DFT results

1. ordered Ga0.5Al0.5As [Cm, monoclinic], -1.6% uniaxial strain along [100]: TPSS hole conductivity effective mass (directional harmonic mean) 0.183 m_e
2. SrZn2As2 [P-3m1, trigonal]: SCAN (remark: doubtful: it includes the strain energy of another functional's geometry) formation enthalpy -0.75 eV per atom
3. Li4AuCuSb2 [R3m, rhombohedral], +2% biaxial strain in the (0001) plane: DFT-PBEsol (remark: without LO-TO splitting) highest optical phonon frequency at Γ 387 cm⁻¹
4. ordered Ge0.25Si0.75O2 [Cmmm, orthorhombic], -1.6% biaxial strain in the (001) plane: DFT (LDA) hole conductivity effective mass (directional harmonic mean) 1.162 m_e, ΔE vs. the undeformed cell 7.139 meV/atom, mean in-plane stress σ∥ (positive = tensile) -9.073 GPa
5. Pd3Cd4 [C2/m]: PET-OMat-S (machine-learned potential) atomic volume 21.2 Å³/atom
6. Mn2Te3 [R-3]: PET-OMat-S (machine-learned potential) Voigt–Reuss–Hill shear modulus 20.45 GPa, Young's modulus E in the Hill approximation 51.51 GPa, polycrystalline Poisson's ratio ν (Hill average) 0.259, polycrystalline P-wave velocity 3.141 km/s, transverse sound velocity vt of the polycrystalline aggregate 1.791 km/s, θD from elastic constants 200.9 K
7. CuInSn [I4mm, tetragonal]: DFT (LDA) atomic volume 19.7 Å³/atom
8. γ''-FeN: DFT (r2SCAN) atomic volume 9.3 Å³/atom [expt.: volume 9.99 Å³/atom (diffraction)]
9. SnWO5 [Pm, monoclinic], +1% biaxial strain in the (001) plane: RPBE calculated direct gap Eg,dir 0.902 eV
10. VNbO4 [Cmmm, orthorhombic]: DFT (LDA) density of electronic states g(E) within roughly 0.2 eV on either side of the Fermi level 0.594 states/eV per atom, spin polarisation near the Fermi level 80.81 %, largest on-site spin moment 1.430 μB
11. MnP-type NiGe: DFT (LDA) density of electronic states g(E) within roughly 0.2 eV on either side of the Fermi level 0.275 states/eV per atom
12. Cu, -3% biaxial strain in the (110) plane: DFT-PBE crystal density 9.044 g/cm^3, average nearest-neighbor distance 2.491 Å, distance from copper to the closest atom in its first coordination shell 2.491 Å, maximum first-shell bond length around copper 2.659 Å, (110) out-of-plane strain 3.542 % [expt.: unstrained Cu (cubic, Fm-3m): density 8.92 g/cm³ (293 K)]
13. c-BN, at 4.5 GPa: DFT (r2SCAN) calculated band gap 5.02 eV [expt.: BN (cubic, F-43m) at ambient pressure: band gap 6.36 eV]
14. CsHgMoS4 [F-43m, cubic]: DFT-PBEsol minimum optical phonon frequency ω_min at the Γ point (imaginary modes negative) -98.07 cm⁻¹
15. Zn2InGa3O8 [R-3m]: PBE0@PBE calculated band gap 4.40 eV
16. C16 Zr2Ni [I4/mcm, tetragonal], +3% biaxial strain in the (001) plane, other dimensions held: PET-OMAD-S (machine-learned potential) ΔE vs. the undeformed cell 24.89 meV/atom, mean in-plane stress σ∥ (positive = tensile) 7.145 GPa
17. ordered W0.5Mo0.5Se2 [P-6m2, hexagonal], +1.5% biaxial strain in the (0001) plane: DFT (r2SCAN) (remark: doubtful) effective mass of electrons 0.55 m_e
18. SiGe [Pmma], +1% biaxial strain in the (001) plane: DFT-PBEsol minimum optical phonon frequency ω_min at the Γ point (imaginary modes negative) 94.68 cm⁻¹
19. Zr7V [P-6m2, hexagonal]: DFT-PBEsol calculated band gap 0.00 eV
20. ordered PbHf0.5Ti0.5O3 [P4mm, tetragonal], +0.8% biaxial strain in the (001) plane: DFT-PBEsol (remark: doubtful) effective mass of electrons 0.82 m_e
21. γ-Fe: LDA (VWN) (remark: not the ground state) density of electronic states g(E) within roughly 0.2 eV on either side of the Fermi level 1.818 states/eV per atom, mean Fermi velocity ⟨vF⟩ 3.461 10⁵ m/s, largest on-site spin moment 0.000 μB [expt.: ordered moment 0.7 μB (fcc, for Fe, metastable fcc phase)]
22. MgZn2S3 [P3m1, trigonal]: HSE06@PBE calculated band gap 3.53 eV
23. Hf2CrN3 [C2/c, monoclinic]: DFT (LDA) (remark: doubtful: it includes the strain energy of another functional's geometry) formation enthalpy -1.61 eV per atom
24. Pb6SeTe5 [P-3m1, trigonal], +2% uniaxial strain along [11-20]: DFT-PBEsol (remark: doubtful) effective mass of electrons 0.12 m_e